Calculated properties

[r2SCAN] Br4Cl2Cs5Rb [No. 12]: volume per atom = 45.8 Å^3/atom
[HSE03] chalcopyrite BeGeN2, (001) in-plane biaxial strain of +2.4%, no out-of-plane cell relaxation: calculated VBM–CBM gap = 4.15 eV; vs measured: unstrained BeGeN2 (Pmc21): band gap 4.9 eV (powder, diffuse reflectance)
[PBEsol] RhScTe [No. 216], +1.5% equibiaxial strain in (001): lowest optical phonon frequency at Γ (imaginary shown as negative) = 169.7 cm-1
[PBEsol] BiO4Ta [No. 2]: volume per atom = 13.4 Å^3/atom; vs measured: BiO4Ta (Pnna): volume 13.72 Å³/atom (diffraction)